{"compound": "rock-salt SnP", "method": "DFT-LDA", "N(E) within ~0.2 eV of EF [states/eV per atom]": 0.310, "Fermi-surface average of vF [10⁵ m/s]": 14.27, "energy per atom referenced to the P-3m1 structure [meV/atom]": -68.83}
{"compound": "CsI", "space_group": "Pm-3m", "system": "on the lattice of TlI", "method": "DFT-LDA", "bulk modulus B [GPa]": 51, "measured": "CsI (CsCl structure, Pm-3m): bulk modulus 12.47 GPa (Murnaghan fit to 45 kbar, piston displacement compression)"}
{"compound": "Ge2SSe", "system": "sheet", "method": "hybrid DFT (HSE06)", "ionization potential (IP) [eV]": 4.41}
{"compound": "Au2In6Sn", "space_group": "P-3m1", "system": "+2.4% biaxial strain in the (0001) plane", "method": "DFT (r2SCAN)", "V/N [Å^3/atom]": 26.7}
{"compound": "PdNi3Ge4", "space_group": "Pm", "system": "-0.8% biaxial strain in the (010) plane", "method": "PET-OMat-S (machine-learned potential)", "elastic strain energy [meV/atom]": 0.544, "⟨σ∥⟩ (tension positive) [GPa]": -0.744}
{"compound": "CdZnSeTe", "space_group": "P3m1", "method": "DFT-LDA", "lowest Γ-point phonon frequency excluding acoustic modes (imaginary reported as negative) [1/cm]": 33.43}
{"compound": "WRu3", "space_group": "Pmmm", "method": "DFT-LDA", "N(E) within ~0.2 eV of EF [states/eV per atom]": 0.931, "Fermi-surface average of vF [10⁵ m/s]": 4.267, "polycrystalline shear modulus in the Voigt-Reuss-Hill approximation [GPa]": 177.1, "polycrystalline Young's modulus (Hill) [GPa]": 456.8, "Poisson's ratio νH in the Hill approximation": 0.290, "longitudinal sound speed in the polycrystalline material [km s⁻¹]": 6.386}
{"compound": "SnSi7C8", "space_group": "P3m1", "system": "+1.5% uniaxial strain along [11-20]", "method": "SevenNet-l3i5 (machine-learned potential)", "elastic strain energy [meV/atom]": 2.388, "applied uniaxial stress (σ > 0 for tension) [GPa]": 4.569}
{"compound": "TiRuTe", "space_group": "F-43m", "system": "+1.5% biaxial strain in the (111) plane", "method": "DFT (PBEsol)", "electron effective mass [m0]": 0.62}
{"compound": "NiTe", "system": "two-dimensional crystal", "method": "DFT-LDA", "E_vac − EF [eV]": 4.57}
{"compound": "2H-Ge", "system": "+2.4% biaxial strain in the (0001) plane", "method": "rev-vdW-DF2", "remark": "without LO-TO splitting", "ω_max(Γ) [1/cm]": 275, "measured": "unstrained Ge (4-layer polytype, P63/mmc): highest zone-centre phonon 299 cm⁻¹ (powder, Raman)"}
{"compound": "Gd2PrCu2", "space_group": "R-3", "method": "PBE+U", "remark": "4f levels left out", "calculated Eg sampled on the k-grid (possibly larger than the full-zone gap, set to 0 when less than 0.1 eV) [eV]": 0.00}
{"compound": "Si2CGe", "space_group": "P-4m2", "system": "+2% uniaxial strain along [110], other dimensions held", "method": "DFT (r2SCAN)", "remark": "doubtful: the gap is so narrow that the bands may be crossed or inverted", "calculated lowest direct bandgap [eV]": 0.026}
{"compound": "Pb3S2Se", "space_group": "I4/mmm", "system": "+1.5% uniaxial strain along [001]", "method": "DFT (PBEsol)", "V/N [Å^3/atom]": 27.0}
{"compound": "WSSe", "system": "two-dimensional crystal", "method": "hybrid DFT (HSE06)", "remark": "doubtful: the step to a band edge, which was taken from another method's bands, may not hold here", "ionization potential (IP) [eV]": 6.20}
{"compound": "HfNbSi2", "space_group": "Pmmm", "method": "DFT (PBEsol)", "E_f [eV/atom]": -0.47}